Calculated properties

Task: estimate the HSE result for Ge5Si9 (R3m).
Answer: theoretical minimum direct band gap 1.547 eV

Q: What does PW91 give for K2Te3 (Pnma)?
A: The theoretical minimum direct band gap is 0.834 eV.

Q: What does PBE0@PBE give for GeSn3S5Se3 (Pm) (+1.6% biaxial strain in (001), no Poisson relaxation)?
A: The theoretical minimum direct band gap is 1.896 eV.

Task: estimate the GW (G₀W₀@LDA) result for InAlPAs (Pmm2) (at 1.5 GPa).
Answer: theoretical minimum direct band gap 1.391 eV

Q: What does BLYP+D3(BJ) give for Mg2Cd2HgSe5 (P3m1) (-1.5% biaxial strain in the (11-20) plane)?
A: The theoretical minimum direct band gap is 0.400 eV.

Task: estimate the vdW-DF result for TiAl2BaO6 (R32).
Answer: theoretical minimum direct band gap 1.658 eV

Task: estimate the GGA-PBEsol result for PbCsBr2I (P4/mmm) (uniaxially strained by -1.6% along [110]).
Answer: theoretical minimum direct band gap 1.216 eV

Q: What does GGA-PBE give for GeSi4C5 (P3m1) (cell parameters taken from SnSi4C5)?
A: The theoretical minimum direct band gap is 3.010 eV.

As measured, TiSrO3 (Pm-3m) has a smallest direct gap of 3.77 eV (cubic perovskite, single crystal, 300 K, spectroscopic ellipsometry).
Q: What does PBEsol+U give for cubic TiSrO3 (Pm-3m)?
A: The theoretical minimum direct band gap is 2.635 eV.

In the lab, InP (F-43m) shows a band gap of 1.34 eV (zincblende, 300 K, direct).
Task: estimate the GGA-PBE result for zinc-blende InP (F-43m).
Answer: theoretical minimum direct band gap 0.441 eV

Task: estimate the HSE result for Si2GeSn (P-4m2) (-1% biaxial strain in the (110) plane).
Answer: theoretical minimum direct band gap 0.851 eV

Task: estimate the PBE0+D3(BJ) result for TiHfSrBaO6 (Pmmm).
Answer: theoretical minimum direct band gap 4.816 eV

Task: estimate the GGA-PBE result for BC2N (P2221) ((010) biaxial strain, ε = -1.6%).
Answer: theoretical minimum direct band gap 2.150 eV

Measurements on ZnGeAs2 (I-42d) find a band gap of 1.15 eV (chalcopyrite, at Γ).
Q: What does HSE03 give for chalcopyrite ZnGeAs2?
A: The theoretical minimum direct band gap is 0.907 eV.

Task: estimate the GGA-PBEsol result for RbLiTa2O6 (R32).
Answer: theoretical minimum direct band gap 2.360 eV

Q: What does vdW-DF-cx give for ScGe2SbTe5 (P3m1) (-1.5% biaxial strain in the (0001) plane)?
A: The theoretical minimum direct band gap is 0.385 eV.

Task: estimate the HSE03 result for TiHf3O8 (P-4m2) (under 12 GPa pressure).
Answer: theoretical minimum direct band gap 3.657 eV

Task: estimate the r²SCAN result for Li2SrMgP2O8 (P-3).
Answer: theoretical minimum direct band gap 6.356 eV

Task: estimate the HSE06@PBE result for AlIn2P2As (Imm2) (uniaxial ε_[010] = -3%, ε⊥ = 0).
Answer: theoretical minimum direct band gap 1.861 eV

Q: What does GGA-PBE give for NaHSeO4 (P21/c)?
A: The theoretical minimum direct band gap is 3.459 eV.

Q: What does GW (G₀W₀@PBE) give for Al2YScO6 (P-3m1)?
A: The theoretical minimum direct band gap is 6.155 eV.

Task: estimate the HSE06@PBE result for Lu2TaNbO8 (P2) (-2.25% uniaxial strain along [100]).
Answer: theoretical minimum direct band gap 6.002 eV

Q: What does GGA-PBEsol give for a freestanding sheet of Mo2SeTe3?
A: The theoretical minimum direct band gap is 1.237 eV.

Task: estimate the HSE result for PbScSbBr2 (P-6m2).
Answer: theoretical minimum direct band gap 1.350 eV

Q: What does GLLB-SC give for monoclinic Na2CO3?
A: The theoretical minimum direct band gap is 8.124 eV.

Q: What does GGA-PBEsol give for LaAuO2 (P63/mmc)?
A: The theoretical minimum direct band gap is 2.521 eV.

Q: What does TPSS give for a sheet of InS (+1.5% uniaxial strain in its plane, at right angles to a shortest lattice vector, other dimensions held)?
A: The theoretical minimum direct band gap is 2.125 eV.

Q: What does GGA-PBEsol give for Al5BN6 (R3) (uniaxially strained by -1.2% along [0001])?
A: The theoretical minimum direct band gap is 4.322 eV.

Q: What does HSE give for AlBiS3 (R3c) (under 0.5 GPa pressure)?
A: The theoretical minimum direct band gap is 2.585 eV.

Task: estimate the HSE06@PBE result for GaIn5Se5S (P3m1).
Answer: theoretical minimum direct band gap 0.833 eV

Task: estimate the RPBE result for GaScO3 (R3c).
Answer: theoretical minimum direct band gap 3.725 eV

Q: What does HSE06@PBE give for Mg2SSe (R-3m)?
A: The theoretical minimum direct band gap is 3.774 eV.